{"formula": "BaAuNaSe2", "sg": "#13", "xc": "MACE-MPA-0 (machine-learned potential)", "remark": "without LO-TO splitting", "highest-frequency Γ mode without LO–TO splitting [cm-1]": 224}
{"formula": "Ruddlesden–Popper Ti3Sr4O10", "xc": "LC-ωPBE+SOC", "calculated minimum vertical band gap [eV]": 8.845}
{"formula": "WAl6O12", "sg": "#148", "xc": "MS1", "formation enthalpy [eV/atom]": -2.82}
{"formula": "PtCaAs", "sg": "#187", "xc": "WC", "D(E) averaged from about 0.2 eV below to about 0.2 eV above EF [states/eV per atom]": 0.455}
{"formula": "Ga2InP2As", "sg": "#8", "xc": "PBEsol", "hole effective mass mh* harmonically averaged over directions [m_0]": 0.135, "Hill-averaged shear modulus GH [GPa]": 41.70, "Young's modulus E in the Hill approximation [GPa]": 105.1, "νH": 0.260, "Vickers hardness HV from an empirical formula [GPa]": 6.297}
{"formula": "fluorite-type Sn2Pt", "case": "under biaxial strain of +1.2% in the (110) plane", "xc": "PET-OMAD-S (machine-learned potential)", "cell volume per atom [Å³/atom]": 22.5, "measured": "unstrained Sn2Pt (Fm-3m): volume 22.25 Å³/atom (diffraction)"}
{"formula": "AuSn", "sg": "I4/mmm", "xc": "vdW-DF3-opt2", "formation enthalpy [eV/atom]": -0.13, "measured": "AuSn (P63/mmc): formation enthalpy -30.5 kJ/mol (at 273 K, by metal solution calorimetry)"}
{"formula": "TiNi6In", "sg": "P4/mmm", "case": "on the lattice of VNi6In", "xc": "r²SCAN", "average nearest-neighbor distance [Å]": 2.504, "average of the 12 shortest interatomic distances from the Ti site [Å]": 2.510}